DFT results

According to G0W0 with spin-orbit coupling, RuBiTe [P2_1/c] has a computed band gap of 0.54 eV.
According to r2SCAN+rVV10, CdZnSn2Sb4 [I-4] has a computed band gap of 0.06 eV.
According to DFT-HSE06, Ti24Zn11MgO60 [Imm2] has a computed band gap of 4.66 eV.
At the DFT-HSE06 level, GaCaLiF6 [P-31c] shows a computed band gap of 9.23 eV.
According to HSE06+D3, Na2ZrCl6 [R-3] has a computed band gap of 4.91 eV.
According to DD-r2SCANH with spin-orbit coupling, MgNb2O6 [Pbcn] has a computed band gap of 6.14 eV. Experiment gives it an optical gap of 4.2 eV (single crystal, 15 K, optical absorption edge).
According to DD-r2SCANH with spin-orbit coupling, ordered Mg0.5Cd0.5GeP2 [I-4] has a computed band gap of 2.24 eV.
According to DFT-HSE06, In3ScSe6 [R3] has a computed band gap of 1.23 eV.
According to DFT-HSE06, ZnIn2GeN4 [I-42m] has a computed band gap of 1.58 eV.
According to DFT-HSE06, ordered ZnTe0.5Se0.5 [R3m] has a computed band gap of 1.51 eV. Experimentally, ZnTe0.5Se0.5 (alloy, F-43m) has a band gap of 2.12 eV.
According to DFT-HSE06, GaHgSbTe [Pmm2] has a computed band gap of 0.00 eV.
At the DFT-HSE06 level, ZnCu2SiSe4 [I-42m] shows a computed band gap of 1.57 eV. When ZnCu2SiSe4 (wurtz-stannite, Pmn21) is measured, the band gap is 2.2 eV (300 K, indirect).
At the r2SCAN+rVV10 level, Bi4Sb3Te [P-3m1] shows a computed band gap of 0.00 eV.
According to r2SCAN+rVV10, 2H-MoS2 [P6_3/mmc] has a computed band gap of 1.04 eV.
According to DFT-HSE06, SrPb15Se16 [Im-3m] has a computed band gap of 0.77 eV.
According to TASK, IrZrAs [Pnma] has a computed band gap of 0.00 eV.
According to DFT-r2SCAN, Ne63Tl [Fm-3m] (remark: without spin-orbit coupling) has a computed band gap of 0.00 eV.
According to an optimally tuned hybrid with spin-orbit coupling, MgAg2GeO4 [I-4] has a computed band gap of 3.46 eV.
At the DFT-HSE06 level, AgErTe2 [P3m1] (remark: 4f levels left out) shows a computed band gap of 1.79 eV.
According to DFT-HSE06, AgCuIn2Sn2S8 [C2221] has a computed band gap of 1.77 eV.
According to DFT-r2SCAN, beta-SrSi2 [I4_1/amd] has a computed band gap of 0.00 eV. In the lab, SrSi2 (SrSi2 type, P4332) shows a band gap of 0.04 eV (thermal gap from carrier density at 180-300 K, Hall carrier density).
According to DFT-PBEsol, PbHgCa [P6_3/mmc] has a computed band gap of 0.00 eV.
At the DFT-HSE06 level, β-WLa2O6 [P2_12_12_1] shows a computed band gap of 4.77 eV.
According to DFT-HSE06, hexagonal perovskite Nb4Ba5O15 has a computed band gap of 4.13 eV. In experiments on Nb4Ba5O15 (P-3m1), the band gap is 3.91 eV (powder, diffuse reflectance onset).
At the DFT-HSE06 level, ZrBaTeO6 [P-31c] shows a computed band gap of 4.62 eV.
According to G0W0 with spin-orbit coupling, ZnSiAsP [I2_12_12_1] has a computed band gap of 1.92 eV.
According to r2SCANh, Hg7Cu16Ge9S32 [Cm] (spin polarization neglected) has a computed band gap of 1.25 eV.
According to DD-RSH-CAM with spin-orbit coupling, Cd2HgO3 [R-3m] has a computed band gap of 2.02 eV.
According to r2SCAN+rVV10, PdCa2Ba [Cmcm] has a computed band gap of 0.00 eV.
According to r2SCAN+rVV10, Os4ThB4 [P4_2/n] has a computed band gap of 0.00 eV.
At the DFT-r2SCAN level, BaBiO(BO3) [Pnma] shows a computed band gap of 4.14 eV.
According to DFT-HSE06, HfSi2O6 [C2/c] has a computed band gap of 7.45 eV.